According to hybrid DFT (HSE06), Cs2PdCl4 in P4/mmm has a theoretical band gap of 3.36 eV.
According to hybrid DFT (HSE06), marcasite-type RuAs₂ has a theoretical band gap of 0.96 eV. In the lab, it shows a band gap of 0.69 eV (powder, temperature-dependent resistivity).
According to DFT-PBE, Pt2RhGa in P4/nmm has a theoretical band gap of 0.00 eV.
According to hybrid DFT (HSE06), CsYSe₂ in P6₃/mmc, hexagonal has a theoretical band gap of 2.70 eV.
According to hybrid DFT (HSE06), MgBe₂N₂ in P3̄m1, trigonal has a theoretical band gap of 5.41 eV.
At the DFT (r2SCAN) level, Al₃BPN₃ in P3m1, trigonal shows a theoretical band gap of 1.32 eV.
At the hybrid DFT (HSE06) level, GaTeCl in P3m1, trigonal shows a theoretical band gap of 2.72 eV.
At the hybrid DFT (HSE06) level, BaSnOI₂ in C2/m, monoclinic shows a theoretical band gap of 2.92 eV.